DFT results

| compound | space group | functional | remark | single-crystal elastic constant C33 [GPa] | single-crystal elastic constant C44 [GPa] | single-crystal elastic constant C66 [GPa] | measured |
|---|---|---|---|---|---|---|---|
| rutile-type nickel fluoride | - | PBE+D3 | D3 may have made this false | 202 | 39.9 | 91.9 | C33 220.8 GPa (300 K, ultrasonic pulse superposition), C44 46.5 GPa (300 K, ultrasonic pulse superposition), C66 99.4 GPa (300 K, ultrasonic pulse superposition) |
| Ru₄LaP₁₂ | Im3̄, no. 204 | PBEsol | - | 316 | 107 | 107 | - |
| ordered chalcopyrite zinc tin phosphide | - | RPBE | - | 94.9 | 48.7 | 48.3 | - |
| SrIn2As2 | P63/mmc | vdW-DF-cx | - | 87.6 | 27.3 | 31.5 | - |
| wolframite-type magnesium tungstate | - | SCAN | - | 312 | 74.1 | 42.5 | - |
| CsH2PO4 | P21/m | LAK | - | 44.7 | 8.6 | 9.7 | - |
| alpha-zirconium | - | r2SCAN+D3 | - | 174 | 33.0 | 46.3 | C33 165.17 GPa (hcp, single crystal, 298 K), C44 32 GPa (hexagonal, single crystal, 293 K), C66 35.5 GPa (α, single crystal) |
| β-Ga2O3 | C2/m | revPBE | - | 297 | 37.9 | 87.3 | - |
| NaCl-type barium selenide | - | r²SCAN | - | 88.2 | 16.4 | 16.4 | - |
| Be₄Si₂O₉H₂ | Cmc2₁, no. 36 | PBE+D3 | - | 225 | 90.8 | 61.7 | - |
| Pt | Fm-3m | BLYP | - | 237 | 31.4 | 31.4 | C44 76.5 GPa (fcc) |
| hcp rhenium | P6₃/mmc, no. 194 | r2SCAN0 | - | 805 | 138 | 240 | C33 682.7 GPa (single crystal, 300 K), C44 161 GPa (hexagonal, single crystal, 298 K), C66 171.4 GPa (hexagonal, single crystal, 298 K) |
| C15 CaAl2 | Fd-3m | r2SCAN+D4 | - | 126 | 45.9 | 45.9 | - |
| MnP-type nickel monosilicide | Pnma, no. 62 | AM05 | - | 250 | 122 | 146 | - |
| 211 MAX phase AlNb₂C | - | RPBE | - | 283 | 134 | 108 | - |
| otavite (cadmium carbonate) | R3̄c, no. 167 | r²SCAN | - | 107 | 36.1 | 46.2 | - |
| wurtzite cadmium sulfide | - | HSE06 | - | 92.9 | 16.2 | 17.9 | C33 93.8 GPa (wurtzite, 300 K), C44 14.89 GPa (quoted from Bolef et al.), C66 16.2 GPa (hexagonal, class 6mm) |
| fcc copper | - | HSEsol | - | 182 | 90.1 | 90.1 | C44 75 GPa (cubic, single crystal, 298 K), C66 75.2 GPa (single crystal) |
| thiospinel zinc thiochromite | - | HSE06 | - | 144 | 55.9 | 55.9 | - |
| L10 IrNb | - | revPBE | - | 428 | 129 | 48.0 | - |
| rocksalt lead selenide | - | PBE | - | 116 | 17.3 | 17.3 | C44 16.42 GPa (rock salt, 195.8 K) |
| gupeiite (triiron silicide) | - | vdW-DF-cx | - | 315 | 158 | 158 | C44 135 GPa (single crystal, 293 K, ultrasonic) |
| dolomite CaMg(CO3)2 | R-3 | vdW-DF3-opt2 | - | 112 | 42.4 | 68.6 | C33 113 GPa (dolomite, 298 K), C44 39.8 GPa (dolomite, 298 K) |
| chalcopyrite cadmium tin arsenide | I4̄2d, no. 122 | revPBE+D3 | - | 70.7 | 31.2 | 30.3 | - |